DFT results

Compound	Symmetry	Functional	Result	measured
C14 HfAl2	P63/mmc	PBE+D3	lattice parameter a 5.200 angstrom; c 8.602 angstrom	a = 5.241, c = 8.674 Å (powder X-ray diffraction)
Fe3Si	Fm-3m	r²SCAN+D4	compressional wave velocity v$_p$ 5.87 km s⁻¹; v$_T$ 2.76 km s⁻¹; characteristic Debye temperature Θ 375 K	Debye temperature = 477 K
cubic perovskite cesium tin trichloride	-	B3LYP	computed smallest direct band-gap energy E$_g$,dir 2.19 eV	optical gap = 2.83 eV (at room temperature, by diffuse reflectance, on a powder)
indium(III) arsenide (InAs)	-	rev-vdW-DF2	formation enthalpy -0.21 eV/atom	formation enthalpy = -58.6 kJ/mol (298 K)